Computed values

[BEEF-vdW] α-Cd3As2 (space group I4_1/acd, #142): volume = 28 Å³ per atom [experimental value: volume = 25.36 Å³/atom (100 K, diffraction)]
[PBE+D3] Nb2CAs MAX phase (space group P6_3/mmc, #194): energy of formation = -0.7 eV per atom
[PBE+D3] orthorhombic BaZnOS (space group Cmcm, #63): theoretical band gap = 2.3 eV [experimental value: band gap = 3.9 eV (powder, diffuse reflectance)]
[RPBE] CdSiP2 chalcopyrite (remark: the highest polar mode's): TO phonon at Γ = 448 cm⁻¹
[BLYP] Tl2Cd2(SO4)3 (space group P213): volume = 16 Å³ per atom [experimental value: volume = 14.69 Å³/atom (diffraction)]
[r2SCANh] AlB2-type HoB2: volume = 12 Å³ per atom [experimental value: volume = 11.85 Å³/atom (diffraction)]
[optB86b-vdW] CuCd(SeO3)2 (space group P21/c): energy of formation = -0.9 eV per atom
[BLYP] orthorhombic BaHgS2 (space group Pmc2_1, #26): theoretical band gap = 1.1 eV